First-principles data

| Compound | Space group | Case | Functional | Remark | Result | experiment |
|---|---|---|---|---|---|---|
| trigonal W4S5Se3 | P3m1, no. 156 | neutral W self-interstitial (W_{i}), 36-atom supercell | hybrid DFT (HSE06) | - | cell spin magnetic moment 0.004 μ_B; maximum spin magnetic moment on a single atom 0.001 μ_B | - |
| tetragonal Li2ClBr(110) surface | P4/mmm, no. 123 | film 16.0 angstroms in thickness | PBE+D3(BJ) | - | surface energy σ 0.28 J/m2 | - |
| WMoS2Te2 | Cm | sheet, 3 layers | HSE06@PBE | - | computed Eg (direct) 1.581 eV | - |
| trigonal In2Ga4N3As3 | P3m1, no. 156 | C at the N position (C_{N}) (site 3 of 3), C doping level: 16.7% | DFT-PBE | - | density of states within about 0.4 eV of the Fermi energy 0.161 states/eV per atom | - |
| alpha-quartz GeO2 | P3221 | (0001) surface, 9.5 Å film | HSE06@PBE | - | computed Eg (direct) 5.463 eV | bulk GeO2 (hexagonal, quartz type, P3121): band gap 6.6 eV |
| cubic C | Fd-3m, no. 227 | substitutional Si (Si_{C}), sublattice concentration 1/54 | TASK | - | computed largest energy gap near the Fermi level 3.950 eV; computed E_LUMO − E_HOMO 3.950 eV | undoped C (diamond, Fd-3m): band gap 5.47 eV |
| WMo2 | - | (001) film, about 13 Å thick ({110} on the underlying cubic axes), with Ru for the outermost Mo | DFT-PBE | - | density of states within about 0.2 eV of the Fermi energy 1.163 states/eV per atom | - |
| rhombohedral TaGe2Sb(11-20) surface | R3m, no. 160 | film 7.3 angstroms in thickness | PW91 | - | WF 4.64 eV | - |
| monoclinic Sc5InN6(100) surface | C2/m, no. 12 | film 4.8 angstroms in thickness | DFT (r2SCAN) | - | WF 3.41 eV | - |
| monoclinic SiO2 | Cc, no. 9 | - | DFT-PBEsol | - | smallest interatomic separation 1.612 Å | - |
| ThB12 | Fm-3m | (001) surface, 7.6 Å film | rVV10 | - | computed band gap 0.00 eV | - |
| AgCuGa2O4 | P-6m2 | neutral Ga interstitial, 32-atom cell, from the pure elements | DFT (r2SCAN) | doubtful: it includes the strain energy of another functional's geometry | E_f 2.75 eV | - |
| rock salt HfC(110) surface | - | film 9.7 angstroms in thickness | DFT-PBE | doubtful: it includes the strain energy of another functional's geometry | surface energy σ 3.66 J/m2 | HfC (phase not stated): mean surface energy 2.13 J/m² (1723 K, multiphase equilibrium) |
| NaCl | - | - | DFT-PBEsol | - | volume per atom 22.0 Å^3/atom | volume 22.43 Å³/atom (diffraction) |
| ZnCd3S3Se | Amm2 | - | DFT (r2SCAN) | - | polycrystalline longitudinal elastic wave velocity vl 4.237 km/s; vt (polycrystal) 1.997 km/s; Debye characteristic temperature from elastic data 229.8 K | - |
| InGaSe2 | P3m1 | sheet, 2 layers | HSE06+D3(BJ) | - | computed band gap 1.80 eV | - |
| rhombohedral CsK3Cl4(11-20) surface | R-3m, no. 166 | film 9.2 angstroms in thickness | DFT-PBE | - | electron affinity 1.43 eV | - |
| orthorhombic perovskite NaZnF3(001) surface | - | film 8.1 angstroms in thickness | DFT-PBEsol | - | ionization potential (IP) 7.30 eV | - |
| hexagonal WMoS4 | P-6m2, no. 187 | P at the S position (P_{S}) (next to 3 Mo), P doping level: 25% | hybrid DFT (HSE06) | doubtful | cell spin magnetic moment 0.035 μ_B; maximum spin magnetic moment on a single atom 0.029 μ_B | - |
| cubic SrCaSn2O6 | Fm-3m, no. 225 | - | DFT-PBE | - | Voigt–Reuss–Hill shear modulus 85.48 GPa; Young's modulus E in the Hill approximation 214.2 GPa; highest phonon frequency at q = 0 for the cell used in the calculation 798.0 cm^-1; VRH Poisson's ratio 0.253; polycrystalline longitudinal elastic wave velocity vl 6.798 km/s; vt (polycrystal) 3.908 km/s | - |
| trigonal Ge3C | P3m1, no. 156 | - | PET-OMat-S (machine-learned potential) | - | lowest zone-center optical phonon frequency (negative if imaginary) 56.02 cm^-1 | - |
| tetragonal HgZnTe2 | P-4m2, no. 115 | neutral Zn self-interstitial (Zn_{i}), 32-atom host supercell, chemical potentials taken from the elemental phases | PBE+D3 | doubtful: it includes the strain energy of another functional's geometry | E_f 2.63 eV | - |
| rhombohedral SnSi3 | R3m, no. 160 | As at the Si position (As_{Si}) (next to 3 Si and 1 Sn), +3% biaxial strain in the (0001) plane (cubic {111}), 1 in 21 substituted | SCAN | doubtful: it includes the strain energy of another functional's geometry | energy of substitution 0.21 eV | - |
| 1T-HfS2 | P-3m1, no. 164 | 2D slab, 1-layer slab | r2SCAN+rVV10 | - | electron affinity 5.13 eV | - |